{"formula": "B4P2AsSb", "sg": "P-4m2, tetragonal", "xc": "GFN1-xTB (tight binding)", "G_Hill [GPa]": 114.4, "aggregate Young's modulus Y (VRH) [GPa]": 272.7, "elastic stiffness c11 [GPa]": 323.2, "elastic stiffness c12 [GPa]": 34.73, "elastic stiffness c13 [GPa]": 86.97, "elastic stiffness c33 [GPa]": 265.3}
{"formula": "Ge3Se4O2", "sg": "P1, triclinic", "case": "+2.4% biaxial strain parallel to (010), zero out-of-plane strain", "xc": "DFT (PBEsol)", "frequency of the lowest Γ-point optical mode (negative values denote imaginary frequencies) [cm-1]": 42.74, "mean electronic dielectric constant ε∞": 7.823, "long-wavelength index of refraction (isotropic average)": 2.797}
{"formula": "Hf4O2AsTe", "sg": "P-6m2", "xc": "SevenNet-l3i5 (machine-learned potential)", "remark": "doubtful: it relaxed to a cell whose proportions differ from the given one's by over 8%", "G_Hill [GPa]": 40.58, "aggregate Young's modulus Y (VRH) [GPa]": 111.9, "elastic stiffness c11 [GPa]": 291.3, "elastic stiffness c12 [GPa]": 190.9, "elastic stiffness c13 [GPa]": 129.3, "elastic stiffness c33 [GPa]": 129.9}
{"formula": "Cu4Sc3Si2", "sg": "P-62m, hexagonal", "case": "same cell size and shape as Sc3Zn4Si2", "xc": "DFT-LDA", "electronic density of states near the Fermi level (within about 0.2 eV) [states/eV per atom]": 0.607}
{"formula": "CuZr2As4", "sg": "P-4m2, tetragonal", "case": "+1.5% biaxial strain parallel to (001), zero out-of-plane strain", "xc": "MACE-MPA-0 (machine-learned potential)", "strain energy Es [meV/atom]": 7.248, "direction-averaged in-plane stress σip (positive for tension) [GPa]": 3.994}
{"formula": "Sn2MgBeAs4", "sg": "I-42m, tetragonal", "xc": "rVV10", "average volume per atom [Å³/atom]": 25.9}
{"formula": "Ga2CdSiN4", "sg": "I-42m, tetragonal", "case": "P = 10 GPa", "xc": "PET-MAD-S 1.6 (machine-learned potential)", "average volume per atom [Å³/atom]": 11.0}
{"formula": "TiNa2K2Te4", "sg": "C222, orthorhombic", "case": "biaxial ε∥ = -1%, (100) plane", "xc": "MACE-MPA-0+D3(BJ) (machine-learned potential)", "remark": "without LO-TO splitting", "top zone-centre optical mode [cm-1]": 296}
{"formula": "LiBaN", "sg": "I4mm, tetragonal", "xc": "DFT (PBEsol)", "remark": "without LO-TO splitting", "top zone-centre optical mode [cm-1]": 618}
{"formula": "ordered Ba2.5Sr0.5Zn", "sg": "I4/mmm, tetragonal", "xc": "BEEF-vdW", "electronic density of states near the Fermi level (within about 0.4 eV) [states/eV per atom]": 1.265, "mixing energy relative to Sr3Zn and Ba3Zn in the P4/mmm structure [meV/atom]": -4.143}
{"formula": "Zn3LiPt2Zr3", "sg": "P-62m, hexagonal", "xc": "OFR2", "electronic density of states near the Fermi level (within about 0.2 eV) [states/eV per atom]": 0.559}
{"formula": "Si3C", "sg": "Pmn21, orthorhombic", "case": "-1.5% biaxial strain parallel to (100), zero out-of-plane strain", "xc": "GFN1-xTB (tight binding)", "calculated Eg [eV]": 0.00}
{"formula": "wolframite-type MoMgO4", "xc": "r2SCAN meta-GGA", "remark": "without LO-TO splitting", "top zone-centre optical mode [cm-1]": 903}
{"formula": "In2MgS4", "sg": "I-4, tetragonal", "xc": "r2SCAN meta-GGA", "E_form [eV atom⁻¹]": -1.03}
{"formula": "Ta2Ca3O8", "sg": "R-3m, rhombohedral", "xc": "HSE06 hybrid DFT", "remark": "doubtful: it includes the strain energy of another functional's geometry", "E_form [eV atom⁻¹]": -3.01}
{"formula": "PbCs2F2Cl2", "sg": "I4/mmm, tetragonal", "xc": "DFT (PBEsol)", "harmonic mean of the directional hole effective masses [m0]": 0.652, "G_Hill [GPa]": 10.88, "aggregate Young's modulus Y (VRH) [GPa]": 28.37, "elastic stiffness c11 [GPa]": 58.07, "elastic stiffness c12 [GPa]": 20.37}
{"formula": "ordered Mg0.2Hg0.2Zn0.6S", "sg": "R3m, rhombohedral", "xc": "DD-r2SCANH+SOC", "calculated minimum vertical band gap [eV]": 2.472}
{"formula": "GaNb5", "sg": "Cmmm, orthorhombic", "xc": "HSE06 hybrid DFT", "calculated Eg [eV]": 0.00}
{"formula": "coesite (SiO2)", "sg": "C2/c, monoclinic", "case": "+2.4% biaxial strain parallel to (100), zero out-of-plane strain", "xc": "DFT (PBEsol)", "calculated minimum vertical band gap [eV]": 5.334, "observed": "unstrained SiO2 (P42/mnm): optical gap = 8.75 eV (single crystal, 290 K, optical absorption threshold)"}
{"formula": "In6N3PAs2", "sg": "P31m, trigonal", "case": "P = 4 GPa", "xc": "HSE06 hybrid DFT", "calculated Eg [eV]": 0.00}
{"formula": "Sc4HfAg", "sg": "P4/mmm", "xc": "HISS", "electronic density of states near the Fermi level (within about 0.2 eV) [states/eV per atom]": 0.747}
{"formula": "ordered Hf0.5Ti0.5S2", "sg": "C2/c, monoclinic", "xc": "SevenNet-l3i5 (machine-learned potential)", "remark": "doubtful: it includes the strain energy of another functional's geometry", "E_form [eV atom⁻¹]": -1.42}
{"formula": "HfPt2Ge2", "sg": "I4/mmm, tetragonal", "xc": "mBEEF", "average volume per atom [Å³/atom]": 16.8}
{"formula": "Al2CO", "sg": "P-4m2, tetragonal", "xc": "WC", "calculated Eg [eV]": 0.85}